First-principles data

## silver aluminum ditelluride [I-42d, tetragonal]
HSE results
computed min. direct gap: 2.058 eV
measured: band gap 2.27 eV (300 K, room-temperature measurement quoted from Tell et al.)

## BeCN2 [I-4m2, tetragonal], +1% uniaxial strain parallel to [001]
HSE results
computed min. direct gap: 5.375 eV

## ordered CaSe0.8Te0.2 [I4/m, tetragonal]
r2SCAN0 results
computed min. direct gap: 4.314 eV

## γ-indium(II) selenide [R3m, rhombohedral], -0.8% uniaxial strain parallel to [11-20]
DFT-LDA results
computed min. direct gap: 0.231 eV
measured: unstrained InSe (rhombohedral, R3m): smallest direct gap 1.35 eV

## Ag2Y2Sr3O5Se2 [I4/mmm, tetragonal]
DD-RSH-CAM results
computed min. direct gap: 2.806 eV

## PtTi2S3Se3 [P3m1, trigonal]
TASK results
computed min. direct gap: 0.416 eV

## YNbO4 [I41/amd]
optB88-vdW results
computed min. direct gap: 3.898 eV
measured: YNbO4 (C2/c): band gap 4.1 eV (powder, absorption edge and luminescence excitation)

## ordered Ga0.2Al0.8P0.4As0.6 [I-4m2, tetragonal]
HSE results
computed min. direct gap: 2.263 eV

## ordered In0.8Ga0.2As [Imm2, orthorhombic]
HSE results
computed min. direct gap: 0.496 eV
measured: In0.8Ga0.2As (alloy, F-43m): band gap 0.51 eV (film, 300 K, direct, epitaxial single crystal on (100) GaAs, n = 1e17 to 1e18 cm-3, electroreflectance)

## ordered Ga0.375Al0.625As0.5P0.5 [R3m, rhombohedral]
HSE results
computed min. direct gap: 2.049 eV

## Cu2MgSiSe4 [Pmn2_1, orthorhombic]
B3LYP results
computed min. direct gap: 2.465 eV

## ordered Hg0.5Zn0.5Se0.5S0.5 [Cc, monoclinic], +2.4% uniaxial strain parallel to [010]
DSH results
computed min. direct gap: 1.428 eV

## Cu3RbSSe [P3m1, trigonal]
HSE results
computed min. direct gap: 2.895 eV

## ZnSnS2 [P3m1, trigonal]
AM05 results
computed min. direct gap: 1.115 eV

## SnPb5S2Te4 [Pm, monoclinic]
DFT-LDA results
computed min. direct gap: 0.354 eV

## cubic boron nitride
DD-r2SCANH results
computed min. direct gap: 11.45 eV
measured: BN (hexagonal (layered), P63/mmc): smallest direct gap 6.42 eV (film, 300 K, photocurrent excitation spectroscopy)